| crystal | symmetry | system | functional | remark | result | expt. |
|---|---|---|---|---|---|---|
| GaAl3N4 | P-43m | +1.6% biaxial strain in the (001) plane | GGA-PBEsol | - | CBM effective mass 0.47 m0 | - |
| GeBi2Se2Te2 | Imm2 | - | PET-MAD-S 1.6 (machine-learned potential) | - | average volume per atom 31.9 Å³/atom | - |
| ordered ZnS0.5Se0.5 | P4/mmm | at 2 GPa | PET-MAD-S 1.6 (machine-learned potential) | - | average volume per atom 17.1 Å³/atom | - |
| aluminum antimonide AlSb | Pa-3 | - | GGA-PBEsol | - | average volume per atom 26.6 Å³/atom | AlSb (F-43m): volume 28.86 Å³/atom (diffraction) |
| tin selenide SnSe2 | - | 2D form, +1.2% biaxial strain in its plane | LDA | - | theoretical band gap 0.74 eV | - |
| strontium indium tantalum oxide Sr2InTaO6 | Fm-3m | - | GGA-PBEsol | - | mass density 6.926 g cm⁻³; average nearest-neighbor distance 2.168 Å; cell parameter a 8.162 Å; mean bond length between the Ta site and its 6 nearest neighbours 1.971 Å | a = 8.212 Å (diffraction) |
| xenotime YPO4 | I41/amd | - | r²SCAN | without LO-TO splitting | highest Γ-point phonon frequency 1058 cm-1 | highest zone-centre phonon 1058 cm⁻¹ (Raman) |
| CdLiPO4 | I-4 | -1.6% biaxial strain in the (110) plane | GGA-PBE | - | strain-induced change in total energy 2.084 meV per atom; average in-plane stress (tensile positive) -1.318 GPa | - |
| B2 LiAu | - | - | PET-OMat-S (machine-learned potential) | without LO-TO splitting | highest Γ-point phonon frequency 322 cm-1 | - |
| scandium bismuth nickel oxide Sc2BiNiO6 | R3 | - | GGA-PBE | - | average DOS within approximately ±0.2 eV of the Fermi level 0.397 states/eV per atom; degree of spin polarisation around E_F 99.22 %; largest single-site spin moment (m_max) 0.908 μB | - |
| Al4SbAs3 | P-43m | - | r²SCAN | - | formation enthalpy -0.51 eV atom⁻¹ | - |
| ScInN2 | Cm | -1.5% uniaxial strain along [010] | BLYP | - | average volume per atom 12.8 Å³/atom | - |
| scandium lead zirconium oxide Sc2PbZrO6 | Pmn21 | - | MACE-MPA-0 (machine-learned potential) | - | formation enthalpy -3.08 eV atom⁻¹ | - |
| indium gallium aluminum sulfide In2GaAlS6 | P-6m2 | - | GGA-PBE | - | harmonic average of the effective mass of holes over crystal directions 0.886 m0 | - |
| FeIr2Ni intermetallic | P-6m2 | - | GGA-PBEsol | doubtful | average DOS within approximately ±0.2 eV of the Fermi level 1.114 states/eV per atom | - |
| 3C-Ag | - | - | GGA-PBE | - | average DOS within approximately ±0.2 eV of the Fermi level 0.262 states/eV per atom; average band velocity magnitude at E_F 14.22 10⁵ m/s; G_VRH 28.92 GPa; Young's modulus (Voigt–Reuss–Hill average) 78.62 GPa; C11 113.8 GPa; C12 82.69 GPa | shear modulus 30.3 GPa (293 K, isotropic aggregate), Young's modulus 75.8 GPa (fcc), C11 124 GPa (fcc, 298 K), C12 91.5 GPa (single crystal, 293 K, ultrasonic) |
| iron cobalt boride Fe3CoB4 | Pm | -3.6% uniaxial strain along [010], other dimensions held | GGA-PBEsol | - | magnetic moment 0.41 μB/atom | - |
| molybdenum nickel sulfide Mo6NiS8 | R-3 | - | LDA | - | theoretical band gap 0.00 eV | - |
| potassium barium vanadium oxide KBaVO3 | Cmce | - | PBE+U | - | average volume per atom 18.9 Å³/atom | - |
| ordered Mg0.375Zn0.625O | Pm | +2% uniaxial strain along [001] | GGA-PBEsol | - | CBM effective mass 0.23 m0 | - |
| Zn2GaAl3O8 | Cm | -4.5% biaxial strain in the (010) plane | LDA | - | average volume per atom 9.4 Å³/atom | - |
| ruthenium cobalt iridium silicide RuCoIr2Si8 | P2/m | - | LDA | - | mass density 7.504 g cm⁻³; average nearest-neighbor distance 2.332 Å; cell parameter a 6.881 Å; unit-cell parameter b 3.829 Å; c-axis lattice parameter 6.899 Å; conventional unit-cell parameter β 110.6 degrees | - |
| W4S3Se4Te | P3m1 | at 1.5 GPa | GFN1-xTB (tight binding) | - | average volume per atom 17.7 Å³/atom | - |
| Zr3PbO4F6 | Fm-3m | at 16 GPa | PET-OMAD-S (machine-learned potential) | - | average volume per atom 10.7 Å³/atom | - |